Simulation summary

At the HSE06 level, SrTiO$_{3}$ (R$\bar{3}$) shows a calculated E$_{gap}$ of 5.4 eV. Experimentally, SrTiO3 (Pm-3m) has a band gap of 3.2 eV (powder, photoelectrochemical photocurrent spectrum).